AgCN [R3m] | r2SCAN+rVV10 shifted to the HSE06 gap | ordinary-ray index of refraction at a wavelength of 589 nm: 1.83 | RI at 589 nm (along c): 2.20 [lab value: refractive index = 1.685 (at 589 nm, in the basal plane), refractive index = 1.94 (at 589 nm, along c, 298 K)]
NaGaOSe [Pmc2$_{1}$] | r2SCAN shifted to the HSE06 gap | refractive index n$_{a}$ at 589 nm: 2.25 | b-axis refractive index at 589 nm: 2.01 | RI at 589 nm (along c): 1.93
Eu$_{2}$Ta$_{2}$O$_{7}$Cl$_{2}$ [C2/m] | r2SCAN shifted to the HSE06 gap | n (λ = 589 nm, E nearly ⊥ ab): 2.14 | index of refraction at 4° to the a-axis for a wavelength of 589 nm: 2.20 | b-axis refractive index at 589 nm: 2.29
Na(H$_{3}$PO$_{4}$)(HSO$_{4}$) [P2$_{1}$] | r2SCAN+rVV10 shifted to the HSE06 gap | index of refraction at 589 nm for light polarized 34° from the c-axis: 1.51 | b-axis refractive index at 589 nm: 1.54 | index of refraction at 28° to the a-axis for a wavelength of 589 nm: 1.56
Ca2W3O8 [Cm] | r2SCAN+U shifted to the HSE06 gap | refractive index (589 nm, nearly ⊥ bc plane): 2.16 | index of refraction at 589 nm for light polarized 3° from the c-axis: 2.99 | b-axis refractive index at 589 nm: 3.07
BaHfOS2 [P4/mmm] | r2SCAN shifted to the HSE06 gap | ordinary-ray index of refraction at a wavelength of 589 nm: 2.75 | RI at 589 nm (along c): 2.38
Na$_{2}$CaPaF$_{8}$ [I$\bar{4}$m2] | r2SCAN shifted to the HSE06 gap | ordinary-ray index of refraction at a wavelength of 589 nm: 1.47 | RI at 589 nm (along c): 1.48
Tl$_{3}$LaSm$_{2}$Te$_{6}$ [C2/m] | r2SCAN+rVV10 shifted to the HSE06 gap | b-axis refractive index at 589 nm: 3.39 | index of refraction at 5° to the a-axis for a wavelength of 589 nm: 3.39 | n (λ = 589 nm, E nearly ⊥ ab): 3.41
YGaSe$_{2}$ [R$\bar{3}$m] | r2SCAN+rVV10 shifted to the HSE06 gap | ordinary-ray index of refraction at a wavelength of 589 nm: 3.24 | RI at 589 nm (along c): 3.43
BaZrTeO$_{6}$ [P$\bar{3}$1c] | r2SCAN shifted to the HSE06 gap | ordinary-ray index of refraction at a wavelength of 589 nm: 1.88 | RI at 589 nm (along c): 1.80
LaAgOS [P4bm] | r2SCAN shifted to the HSE06 gap | ordinary-ray index of refraction at a wavelength of 589 nm: 2.59 | RI at 589 nm (along c): 2.61
Ac(OH)2I [P21/m] | r2SCAN shifted to the HSE06 gap with spin–orbit coupling | index of refraction at 14° to the a-axis for a wavelength of 589 nm: 2.00 | b-axis refractive index at 589 nm: 2.01 | index of refraction at 589 nm for light polarized 11° from the c-axis: 2.05